Computed values

Calculations on Zn substituting for In (next to 4 As) in In2PAs (Pmn21) (1 in 16) with PBEsol (remark: doubtful) yield an energy of substitution of 0.46 eV.
With r2SCAN, we obtain for trigonal KLiMnCl6(11-20) surface (P312, no. 149) (9.3 Å thick layer) a magnetic moment of 0.33 μB per atom.
Calculations on orthorhombic BaSrMgAs2(010) surface (Cmc2_1, no. 36) (17.3 Å thick layer) with r2SCAN yield a calculated VBM–CBM gap of 1.24 eV.
Calculations on a substitutional Te impurity at the Zn site in gahnite (zinc aluminate) (sublattice concentration 1/8) with HSE06 yield a calculated widest gap in the density of states around E_F of 2.885 eV and a calculated HOMO-LUMO energy gap ΔE_HL of 2.885 eV.
Calculations on monoclinic Ba2Ir2S3O (Pm, no. 6) with MACE-MPA-0 (machine-learned potential) (remark: doubtful: the cell and its end members may not have kept one structure) yield a formation energy referenced to the Cmcm phases of BaIrO2 and BaIrS2 of 36.24 meV per atom.
With RS-DDH, we obtain for rhombohedral La4Ti3O12 (R-3, no. 148) a calculated widest gap in the density of states around E_F of 4.855 eV and a calculated HOMO-LUMO energy gap ΔE_HL of 4.855 eV. In the lab, La4Ti3O12 (R-3) shows a band gap of 3.9 eV (powder, diffuse reflectance).
With r2SCAN, we obtain for orthorhombic Ca2Ag (Pnma, no. 62) a ΔE_f of -0.20 eV atom⁻¹.
With PBEsol, we obtain for the (11-20) surface of VWAl (P3m1) (8.7 Å film) an average DOS within approximately ±0.2 eV of the Fermi level of 0.979 states/eV per atom.
With HSE06, we obtain for trigonal CaAu2AgAl2(11-20) surface (P-3m1, no. 164) (8.9 Å thick layer) (remark: doubtful: it includes the strain energy of another functional's geometry) a γ_surf of 1.02 J/m^2.
Calculations on BaPtGa (P213) with HSE06 yield an average DOS within approximately ±0.4 eV of the Fermi level of 0.519 states/eV per atom.
Calculations on a neutral missing Ge atom (5-fold site) in tetragonal ordered LaZn2Sn0.5Ge1.5 (P-4m2, no. 115) (pure-element reservoirs, 30-atom supercell) with PET-MAD-S 1.6 (machine-learned potential) yield a formation energy of 0.36 eV.
With r2SCAN+rVV10, we obtain for the (100) surface of BaFeRhAs2 (I-4m2) (7.9 Å film) a work function φ of 3.66 eV.